First-principles data

r2SCAN+rVV10 run on C26H22Ag2F14O4S2 in P-1 finished: hole mass (at 2° from a) = 0.91 m_e, hole mass (at 7° from the normal to the ac plane) = 5.2 m_e
HSE06 run on Ba3TbInS6 in R-3c, No. 167 (remark: 4f levels left out) finished: theoretical least direct gap = 3.61 eV
r2SCAN+rVV10 shifted to the HSE06 gap run on C7H11NO5 in P-1, No. 2 finished: onset of direct absorption at 1 per μm = 3.84 eV, theoretical onset above band gap = 0.06 eV, onset of direct absorption at 10 per μm = 4.19 eV, direct absorption at 589 nm = 0.00 per μm, efficiency of an ideal solar cell 0.5 μm thick by direct absorption = 0.2 %
HSE06 run on vacancy-ordered double perovskite Cs2PtBr6 finished: theoretical band gap = 2.26 eV [lab value: optical gap 1.88 eV (powder)]
r2SCAN+rVV10 run on TlCu2Br3 in Cmcm, No. 63 finished: electron mass (along a) = 0.51 m_e, electron mass (along c) = 0.56 m_e, electron mass (along b) = 0.75 m_e
r2SCAN+rVV10 run on C16H20N6O8Zn in P-1, No. 2 finished: volume = 8.4 Å³ per atom
r²SCAN run on ZrIrP in P21/m, No. 11 finished: colour CIELAB (L*) = 77, colour CIELAB (a*) = -1, colour CIELAB (b*) = 2, colour CIELAB (C*) = 2
r²SCAN run on La5Pb3As in P63/mcm finished: field gradient Vzz (Pb) = 24.0 ×10²¹ V/m², field gradient's asymmetry (Pb) = 0.01, field gradient Vzz (As) = -2.46 ×10²¹ V/m², field gradient's asymmetry (As) = 0.00, quadrupole coupling size (As) = 18.5 MHz, highest NQR line (As) = 9.24 MHz
r²SCAN run on Ca2Pd3CuGa4 in P-4m2 finished: nearest neighbours (Cu–Ga) = 2.47 Å, nearest neighbours (Pd–Ga) = 2.47 Å, nearest neighbours (Ca–Pd) = 3.25 Å
r2SCAN+rVV10 run on USCl9 in P212121 finished: sizes of spin moments (with spin-orbit coupling, U) = 0.99 μB
r2SCAN+U run on Co2O3F in Cmce, No. 64 finished: net moment = 0.00 μB per atom
r²SCAN run on Ce3ReN6 in Cmc21, No. 36 finished: states at the Fermi level per eV per atom of its element (Ce 5d) = 0.026, states at the Fermi level per eV per atom of its element (Ce 4f) = 2.05, states at the Fermi level per eV per atom of its element (Re 5d) = 0.092, states at the Fermi level per eV per atom of its element (N 2p) = 0.017
r²SCAN run on LaNi2Ge in P63/mmc, No. 194 finished: field gradient Vzz (La) = -13.7 ×10²¹ V/m², field gradient's asymmetry (La) = 0.00, quadrupole coupling size (La) = 68.2 MHz, highest NQR line (La) = 14.6 MHz, field gradient Vzz (Ni) = 4.55 ×10²¹ V/m², field gradient's asymmetry (Ni) = 0.00
r²SCAN run on Ca3RuIn3Sn2 in P-62m, No. 189, Mössbauer signal from 119Sn nuclei finished: isomer shift against CaSnO3 or SnO2 (Sn) = 2.04 mm/s, quadrupole splitting (Sn) = 0.82 mm/s, field gradient Vzz (Sn) = -9.85 ×10²¹ V/m², field gradient's asymmetry (Sn) = 0.01
r2SCAN+rVV10 run on K3MoO(SH)S3 in Pmn21, No. 31 finished: mean electron mass = 2.80 electron masses
r²SCAN run on Y5NiRh4 in P4/mmm, No. 123 finished: states at the Fermi level = 0.49 per eV per atom